{"formula": "Sb4MnSe8", "sg": "R-3m, #166", "case": "(0001)-plane biaxial strain: +0.8%", "xc": "MS0", "net spin moment [μB per atom]": 0.31}
{"formula": "PbCuDy", "sg": "F-43m, #216", "xc": "PBEsol+U", "net spin moment [μB per atom]": 1.64}
{"formula": "OsMoKO6", "sg": "P312, #149", "case": "lattice fixed to that of KCrOsO6", "xc": "GGA-PBEsol", "remark": "doubtful: two programs disagree under PBEsol", "net spin moment [μB per atom]": 0.30}
{"formula": "Cd2Co2AuRhTa2", "sg": "P-4m2, #115", "case": "(110)-plane biaxial strain: +3%", "xc": "BEEF-vdW", "net spin moment [μB per atom]": 0.12}
{"formula": "PdNiYb2Sb2", "sg": "P-4m2, #115", "xc": "HSE", "remark": "4f moments left out", "net spin moment [μB per atom]": 0.00}
{"formula": "Ga6Os6Mn", "sg": "Immm, #71", "xc": "GGA-PBEsol", "remark": "doubtful: it relaxed to a cell whose proportions differ from the given one's by over 8%", "net spin moment [μB per atom]": 0.31}
{"formula": "MnNb2Te4", "sg": "C2/m, #12", "case": "parallel magnetic moments", "xc": "GGA-PBEsol", "net spin moment [μB per atom]": 0.58}
{"formula": "Ni2PtFeCo2", "sg": "P4mm, #99", "xc": "MS1", "net spin moment [μB per atom]": 1.36}
{"formula": "PtMn5", "sg": "Cmmm, #65", "case": "+3.38% [001]/[100] shear strain", "xc": "r²SCAN", "net spin moment [μB per atom]": 0.00}
{"formula": "Mn7CuN2", "sg": "P4/mmm", "xc": "r²SCAN", "net spin moment [μB per atom]": 2.48}
{"formula": "Y2HoO4I", "sg": "P4/mmm, #123", "case": "lattice fixed to that of HoBi2O4I", "xc": "PBEsol+SOC", "net spin moment [μB per atom]": 0.48}
{"formula": "TiBi2FeO6", "sg": "R3", "xc": "optPBE-vdW", "net spin moment [μB per atom]": 0.40}
{"formula": "Al3Fe2Mn", "sg": "Cmmm, #65", "xc": "PBEsol+SOC", "net spin moment [μB per atom]": 0.53}
{"formula": "Ni2MnCo3Fe2", "sg": "Cmmm, #65", "xc": "DFT-LDA", "remark": "not the ground state; doubtful", "net spin moment [μB per atom]": 0.79}
{"formula": "CoRuNi16", "sg": "C2/m", "case": "on the lattice of CoRuCu16", "xc": "HSE", "net spin moment [μB per atom]": 0.95}
{"formula": "cubic perovskite NiTlF3", "xc": "r²SCAN", "remark": "not the ground state", "net spin moment [μB per atom]": 0.40, "expt.": "NiTlF3 (6H, P63/mmc): saturation moment per atom 0.084 μB (77 K)"}
{"formula": "AlNi4W", "sg": "F-43m, #216", "case": "lattice fixed to that of WMn4Al", "xc": "HSE", "remark": "doubtful", "net spin moment [μB per atom]": 0.90}
{"formula": "In2CuNi3", "sg": "P3m1, #156", "case": "lattice fixed to that of Au3CuIn2", "xc": "HISS", "remark": "doubtful: a control may not isolate what it is meant to, or may not be quite as described", "net spin moment [μB per atom]": 0.22}
{"formula": "rubidium manganese trichloride (RbMnCl3)", "sg": "P4/mbm, #127", "case": "moments aligned ↑↑↓", "xc": "HSE", "net spin moment [μB per atom]": 0.33}
{"formula": "HgRhF6", "sg": "R-3", "xc": "r²SCAN", "net spin moment [μB per atom]": 0.12}
{"formula": "Co2CuIO6", "sg": "R3, #146", "xc": "BEEF-vdW", "net spin moment [μB per atom]": 0.40}
{"formula": "L10 iron palladium", "case": "parallel magnetic moments", "xc": "DFT-LDA", "net spin moment [μB per atom]": 1.57, "expt.": "Fe0.5Pd0.5 (alloy, Fm-3m): saturation moment per atom 1.604 μB"}
{"formula": "D022 VPt3", "sg": "I4/mmm", "xc": "DFT-LDA", "net spin moment [μB per atom]": 0.00, "expt.": "saturation moment per atom 0.025 μB (4.2 K, high-field magnetization to 150 kOe)"}
{"formula": "Fe2CoSn", "sg": "F-43m", "xc": "r²SCAN", "net spin moment [μB per atom]": 1.60}